Pt2NiCu5 intermetallic (R3m) by DFT-PBEsol => average volume per atom 12.4 A^3/atom
TiAgZnIn intermetallic (P4mm), (110) slab, 6.3 Å slab by DFT-HSE06 => density of electronic states g(E) within roughly 0.2 eV on either side of the Fermi level 0.615 states/eV per atom
Pd3Cu2 (P4/mmm) by DFT-PBEsol => density of electronic states g(E) within roughly 0.2 eV on either side of the Fermi level 1.055 states/eV per atom, Hill-averaged shear modulus GH 52.88 GPa, Young's modulus E in the Hill approximation 145.1 GPa, stiffness matrix element C11 264.2 GPa, stiffness matrix element C12 130.4 GPa, stiffness matrix element C13 177.5 GPa
AgAlSe2 (silver aluminum selenide) (Pna21) by PET-OMAD-S (machine-learned potential) => average volume per atom 24.1 A^3/atom [measured: AgAlSe2 (I-42d): volume 23.83 Å³/atom (diffraction)]